r2SCAN+rVV10 run on CsSiHSe in C2/m, (20-1) surface finished: specific surface energy = 0.32 J/m^2
DFT (PBE) run on Ru2Sc4BaSb (010) surface in Cmcm, orthorhombic finished: WF = 1.87 eV
RPBE run on Ag2GeTe3 (010) surface in Imm2, orthorhombic (remark: relaxed again to a volume 10% larger than its try's) finished: E_ads(O) from RPBE = 1.48 eV, RPBE adsorption energy of O relative to that of OOH = -2.94 eV, *OOH adsorption energy ΔE from RPBE = 4.42 eV
HSE (33% exact exchange) with PBEsol spin-orbit shift run on Li-doped CuI (10^17.9 cm⁻³) grown at 100 °C with an anion share of 0.8 finished: acceptor energy level = 0.150 eV
r2SCAN meta-GGA run on antifluorite Rh2P finished: mean atomic volume = 13.9 A^3/atom [lab value: volume = 13.90 Å³/atom (diffraction)]
r2SCAN+rVV10 run on cotunnite-type SrCl2 in Pnma, orthorhombic finished: magnetic moment per atom = 0.00 μ_B/atom
PBEsol run on GaN: GaN with 1 C, 1 Mg and 1 H added, and 2 Ga removed, in charge state +1, structure 05b930 finished: total energy change from the initial state = -1.29 eV
r2SCAN meta-GGA run on BaHo2BeO5 in P4/mbm (remark: 4f moments left out) finished: magnetic moment per atom = 0.00 μ_B/atom
PBE+MBD-FI run on YCCl in C2/m, monoclinic, scheme: MBD-FI, parts: layers finished: equilibrium volume V0 calculated with PBE+MBD-FI = 19.17 A^3/atom, energy cost per unit area to exfoliate a layer in MBD-FI-corrected PBE = 13.1 meV Å⁻²
HSE06 hybrid DFT run on NbO2Br in Cmcm, orthorhombic finished: calculated Eg = 1.96 eV
r2SCAN run on Mg-doped Ga2O3 (10^15 cm⁻³) grown at 800 °C with an anion share of 1 finished: Fermi level at room temperature = 0.380 eV, acceptor energy level = 0.385 eV
r2SCAN+rVV10 run on GaAuO2 (01-15) surface in R-3m, rhombohedral finished: specific surface energy = 1.39 J/m^2